First-principles data

| compound | space group | experiment | method | volume [Å³/atom] |
|---|---|---|---|---|
| Li₃PtBi intermetallic | R3m, #160 | - | r2SCAN | 17.2 |
| copper cadmium oxide (CuCdO₂) | C2, #5 | - | r2SCAN | 12.1 |
| ordered CsHg₀.₅Zn₀.₅F₃ | Fm3̄m, #225 | - | HSEsol | 16.4 |
| BaIrIn₄ intermetallic | Cmcm, #63 | BaIrIn4 (Pmma): volume 25.03 Å³/atom (273 K, diffraction) | r2SCAN | 25.8 |
| PtTiO4 | Imma | - | HSE06 | 12.8 |
| potassium platinum chromium fluoride (KPtCrF₆) | F4̄3m, #216 | - | r2SCAN | 15.4 |
| Sr2MnSbO6 | I4/m | - | r²SCAN+U+rVV10 | 12.4 |
| lithium copper antimonide (Li₂CuSb) | F4̄3m, #216 | - | HSEsol | 15.3 |